Computed values

ScYN2 [P3m1] by PET-MAD-S 1.6 (machine-learned potential) → stiffness matrix element C44 115.7 GPa, Poisson's ratio (Voigt–Reuss–Hill average) 0.315, longitudinal acoustic velocity (polycrystalline average) 6.449 km s⁻¹, transverse sound velocity vt of the polycrystalline aggregate 3.355 km s⁻¹, Debye temperature from elastic constants 449.3 K
Cd2Hg2S3Se [P3m1] by Stillinger-Weber (force field) → atomic volume 25.7 A^3/atom
cobalt nickel germanide Co2NiGe [#225] by PBE → formation energy from the elements -0.06 eV/atom
yttrium nickel borocarbide [#139] by PBE → lattice constant a 3.538 Å, unit-cell parameter c 10.43 Å, mass density 6.101 g cm⁻³, mean NN distance 1.860 Å, minimum first-shell distance around C 1.493 Å, maximum first-shell C–neighbour separation r_max 1.493 Å; vs expt.: a = 3.533 Å (diffraction)
Ba2LaCu2NbO8 [#123] by SCAN (remark: doubtful) → density of states N(E) averaged over approximately EF ± 0.4 eV 0.134 states/eV per atom
FeTi2S2Se2 [C2/m] by PET-OMat-S (machine-learned potential) → atomic volume 17.3 A^3/atom
Pb3SO6, sheet by LDA → EA 3.46 eV
Mg2CdZnSe4 [C2/m] by PBEsol → bulk modulus 70 GPa
MnFe2Pd2Ni7 intermetallic [#99], biaxially strained by +2% in the (001) plane by PBEsol → density of states N(E) averaged over approximately EF ± 0.4 eV 0.824 states/eV per atom, spin polarization near EF -42.62 %, largest single-site spin moment (m_max) 3.496 Bohr magnetons, E_strained − E_unstrained 6.440 meV/atom, mean in-plane stress σ∥ (positive = tensile) 4.297 GPa
VGeSn [Fdd2] by PW91 (remark: doubtful: it includes the strain energy of another functional's geometry) → formation energy from the elements 0.09 eV/atom
AuTlTe2 [I-4m2], -0.75% biaxial strain in the (001) plane by PBEsol → ⟨vF⟩ 6.601 10⁵ m/s, E_strained − E_unstrained 0.452 meV/atom, mean in-plane stress σ∥ (positive = tensile) -0.328 GPa
Ge4Si3C [Cm] by r2SCAN → minimum first-shell distance around Si 1.955 Å, maximum first-shell Si–neighbour separation r_max 2.413 Å